Simulation summary

1. Zr2CoNi6 (space group C2/m): r²SCAN volume 12.7 Å³/atom
2. FeSn2(CN)6 (space group No. 147): r2SCAN+rVV10 bulk modulus 23 GPa
3. BaCu3S3 (space group No. 223): HSE06 magnetic moment 0.00 μB/atom
4. Ra3Ga2O6 (space group No. 139): r²SCAN density 8.35 g/cm³, energy above competing phases 127 meV/atom, cohesive energy 4.85 eV/atom
5. Al4V2O9(01-12) (space group No. 165): r2SCAN+U adsorption energy of H on an anion -0.03 eV
6. MoZn7Ge8As12P4 (space group No. 1): HSE06 calculated band gap 0.72 eV
7. La3Pd8Bi4 (space group Fm-3m): r²SCAN density 10.68 g/cm³, energy above competing phases 65 meV/atom, cohesive energy 4.27 eV/atom, states at Fermi level 0.66 per eV per atom
8. CeIr2B (space group I41/amd): r²SCAN volume 16.0 Å³/atom
9. K3AgSn3Se8 (space group No. 125), neutral Se vacancy defect: r²SCAN change of the net moment by a vacancy 0.00 μB
10. CdGaSbTe (space group No. 160), Fe in an interstitial position: the study of a defect (r2SCAN+rVV10, against HSE06's band edges) defect's formation energy in mid-gap, under the growth that favours it 1.92 eV, interstitial's formation energy in mid-gap, from its element 1.87 eV
11. TlCaBr3 (space group Cmcm): G0W0 with spin-orbit coupling calculated band gap 5.58 eV
12. ZrSnSe4 (space group P-3m1): a fit to the RPA's screening (on r2SCAN's bands) inverse range of the screening 1.23 Å⁻¹
13. serpentine Ni3Ge2O5(OH)4 (space group No. 157): r2SCAN+U+rVV10 volume 10.2 Å³/atom
14. CaGeF6 (space group No. 225): HSE06 calculated least direct gap 8.82 eV
15. chalcopyrite AgGaTe2: r²SCAN volume 30.7 Å³/atom [lab value: volume 29.51 Å³/atom (diffraction)]
16. lautite (CuAsS) (space group No. 62), (100) surface plane: BEEF-vdW, on RPBE's structures adsorption energy of OH by BEEF-vdW 0.90 eV, adsorption energy of OOH by BEEF-vdW 4.01 eV, adsorption energy of OH less that of OOH by BEEF-vdW -3.11 eV
17. Li3Nd2(BO3)3 (space group P21/c): r²SCAN shear modulus 46 GPa, Young's modulus 120 GPa
18. ordered CdSnAs1.5P0.5(30-1) (space group No. 5): r2SCAN+rVV10 surface energy 0.73 J/m2
19. Nd3ZnN(010) (space group No. 62): r²SCAN (remark: on the Nd side of (010), next to Nd) energy of H2's fragments side by side in r2SCAN -1.79 eV
20. PbNi7Ta16O48 (space group No. 2): r2SCAN+U bulk modulus 191 GPa
21. Ac7Rh5 (space group No. 12): r²SCAN magnetic moment 0.00 μB/atom
22. Zr2TiN (space group P63/mmc), (10-16) surface: r²SCAN work function 3.47 eV
23. CsYZnTe3 (space group No. 63): r2SCAN+rVV10 elongation of the equilibrium shape 1.14, flatness of the equilibrium shape 1.37, share of the equilibrium shape on its main form of face 42 %, mean surface energy of the equilibrium shape 0.37 J/m², formation energy of a 5 nm particle -1.200 eV per atom, sphericity of the equilibrium shape 0.88
24. MgTi3N4 (space group No. 65): HSE06 calculated band gap 0.00 eV